Computed values

Formula & Space group & Case & Functional & Remark & Calculated energy band gap [eV] & observed \\
\hline
CdSe & #225 & - & HSE06+D3(BJ) & doubtful & 0.38 & CdSe (phase not stated): band gap = 1.74 eV (bulk, direct) \\
PdCoO$_2$ delafossite & - & +3% shear strain between [1-100] and [0001] & optB86b-vdW & - & 0.00 & unstrained PdCoO2 (R-3m): band gap = 0 eV (a metal, no gap) \\